First-principles data

Crystal, Space group, Functional, Remark, Result, expt.
tetragonal ordered In0.5Ga0.5Bi (1 0 1), #122, r²SCAN+rVV10, -, surface energy γ 0.5 J/m², -
orthorhombic Ca3Pd2Zn9 (0 1 1), #71, r2SCAN, -, surface energy γ 0.9 J/m², -
CdP2, P-3m1, r²SCAN+D4, -, volume 18 A^3/atom, CdP2 (Pna21): volume = 23.07 Å³/atom (diffraction)
hexagonal Ca3SbN, #194, r²SCAN+rVV10, -, shear modulus G 45 GPa; modulus of elasticity 106 GPa, -
hexagonal dilithium peroxide, -, r²SCANh, -, calculated band gap 4.1 eV, "optical gap = 3.0 eV (powder, 295 K, UV/Vis diffuse reflectance)"
orthorhombic Ba4In2Te2Se5, #44, r2SCAN, -, crystallographic density Dx 4.35 g/cm3; energy relative to the most stable decomposition products 73 meV per atom; atomisation energy per atom 3.96 eV/atom, -
monoclinic CaLaFeMoO6, #4, r²SCAN+U, without LO-TO splitting, ω_max(Γ) 714 1/cm, -
hexagonal ScNbGaC, #186, anisotropic Eliashberg theory in r²SCAN, -, Tc within anisotropic Migdal-Eliashberg theory at the r2SCAN level 0.2 K, -